DFT results

formula & symmetry & system & experiment & theory & remark & calculated bandgap energy [eV] \\
\hline
fcc Ca & Fm-3m & +2% biaxial strain in the (111) plane, other dimensions held & unstrained Ca (fcc, Fm-3m): band gap 0 eV (a metal, no gap) & PBE+D4 & - & 0.0 \\
zinc-blende GaAs & F-43m & +3% biaxial strain in the (111) plane, other dimensions held & unstrained GaAs (zincblende, F-43m): band gap 1.43 eV & HSE06@PBE & doubtful: the step to a band edge, which was taken from another method's bands, may not hold here & 0.0 \\
YLuPt2Sb2 & P-4m2 & - & - & HSE03 & - & 0.6 \\
α-lithium antimonide & - & - & band gap 1.0 eV (hexagonal, n-type) & HSE06@PBE & - & 0.9 \\
Na₄IBr₃ & No. 221 & - & - & PBEsol & - & 3.9 \\
α-germanium telluride & - & - & optical gap 0.8 eV (crystalline, approximate absorption edge, probably Burstein-shifted above the true gap) & PBE0@PBE & - & 1.3 \\
Be₂TeSe & No. 115 & - & - & rSCAN & - & 2.2 \\
AlPt & No. 221 & cell parameters taken from ScPt & unstrained AlPt (cubic chiral B20 (FeSi type), P213): band gap 0 eV (metallic, no gap) & WC & - & 0.0 \\
AlCu & No. 59 & - & AlCu (body-centered orthorhombic): band gap 0 eV (metallic, no gap) & PBE & - & 0.0 \\
SrSn & No. 63 & - & - & LDA & - & 0.0 \\
brucite (MgH₂O₂) & - & ε_biax = +3% in the (0001) plane & - & GW (G0W0 from LDA) & - & 7.3 \\
MgO & Fm-3m & at 6 GPa & MgO (Fm-3m) at ambient pressure: band gap 7.8 eV & HSEsol & - & 6.8 \\
wurtzite GeC & P63mc & - & - & GW (G0W0 from PBEsol) & - & 3.1 \\
aluminum nitride & - & ε_biax = -2% in the (0001) plane & unstrained AlN (hexagonal, P63mc): band gap 6.0 eV & GW (G0W0 from PBEsol) & - & 6.2 \\
LiBeP & No. 129 & - & - & HSE06@PBE & - & 1.8 \\
chalcopyrite magnesium germanium phosphide & - & - & MgGeP2 (sphalerite, F-43m): band gap 2.0 eV & LDA & - & 1.2 \\
Na3As-type lithium phosphide & - & biaxially strained by +2% in the (112̄0) plane, cell otherwise fixed & - & PBEsol & - & 0.6 \\
zinc-blende aluminum phosphide & - & biaxially strained by -4.5% in the (001) plane, cell otherwise fixed & unstrained AlP (F-43m): band gap 2.45 eV (300 K) & HSE06 & - & 1.9 \\
InAuPdSb & P3m1 & on the lattice of InAuCuSb & - & r2SCAN & - & 0.0 \\
HfNiGe & No. 216 & - & - & HSE06 & - & 0.8 \\
gallium phosphide & - & - & band gap 2.26 eV (300 K) & PBE0@PBE & - & 2.9 \\
Ta & Im-3m & - & band gap 0 eV (a metal, no gap) & revPBE & - & 0.0 \\
B3 beryllium telluride & - & at a pressure of 1.5 GPa & BeTe (zinc blende, F-43m) at ambient pressure: band gap 2.8 eV (300 K, indirect, optical reflection) & GW (G0W0 from PBE) & - & 2.8 \\
HfZr₃N₄ & No. 123 & - & - & PBE & - & 0.0 \\